At the r2SCAN+D3(BJ)-ATM level, SrInAlTe2Se2 (Pnc2) shows a static permittivity of 10.7.

According to PET-MAD-S 1.6 (machine-learned potential), SnTiS$_4$ (P222$_1$) (remark: without LO-TO splitting) has a top optical phonon of 418 cm-1.

According to r2SCAN+D3(BJ), ScAt$_3$ (Cmcm) has a density of 6.899 g/cm³, a mean distance to the nearest neighbour of 3.011 Å, a lattice constant a of 3.907 Å, a lattice constant b of 14.06 Å, a lattice constant c of 11.83 Å and a mean distance from the Sc site to its 8 nearest neighbours of 3.235 Å.

According to SevenNet-0+D3(BJ) (machine-learned potential), CaReF6 (R-3) has a bulk modulus of 10 GPa.

According to DSH, α-FeBiO$_3$ ((10$\bar{1}$0) plane strained biaxially by +2%) has a computed smallest direct gap of 4.566 eV and a largest spin moment on one atom of 4.337 μB. When unstrained FeBiO3 (R3c) is measured, the ordered moment is 3.8 μB (for Fe, approximate).

According to r2SCAN, Cr$_3$NbC$_4$ (Pm$\bar{3}$m) has a net moment of 0.80 μB/atom.

According to HISS, Ga$_5$InP$_3$As$_3$ (P3m1) has a computed smallest direct gap of 1.350 eV.

At the vdW-DF3-opt2 level, MgBa$_2$P$_2$ (Cmc2$_1$) shows a computed band gap of 0.87 eV.

At the r2SCAN level, SnPb$_3$Se$_4$ (R$\bar{3}$m) shows an energy of formation of -0.61 eV/atom.

At the r2SCAN level, MoTa2VC3 (R3m) shows a density of 11.32 g/cm³, a mean distance to the nearest neighbour of 2.132 Å, a lattice constant a of 3.064 Å, a lattice constant c of 29.48 Å and a mean distance from the Mo site to its 3 nearest neighbours of 2.086 Å.

According to PBEsol, Mo$_2$Ta (P4/mmm) has a resistivity times mean free path, ρλ (in the basal plane) of 7.508 10⁻¹⁶ Ω m², a resistivity times mean free path, ρλ (along c) of 7.958 10⁻¹⁶ Ω m², a Poisson's ratio (Hill average) of 0.317, a longitudinal speed of sound in a polycrystal of 5.583 km/s, a transverse speed of sound in a polycrystal of 2.891 km/s and an elastic Debye temperature of 382.5 K.

At the HSE06 level, SiSe2 (Ibam) shows a lowest optical phonon at the zone centre (negative if imaginary) of -28.93 cm⁻¹.

According to PBEsol, Mo$_7$Ge (Pm$\bar{3}$) (remark: without LO-TO splitting) has a top optical phonon of 259 cm-1.

At the HSE06 level, Nb$_2$InScO$_8$ (P2) shows a computed band gap of 4.86 eV.

At the PBEsol+SOC level, HgNa$_2$K$_2$As$_2$ (R$\bar{3}$m) shows a lowest optical phonon at the zone centre (negative if imaginary) of 32.34 cm⁻¹.

At the PBEsol level, Si (Cmmm) shows a volume of 14.8 Å³/atom. In the lab, Si (Fd-3m) shows a volume of 20.02 Å³/atom (diffraction).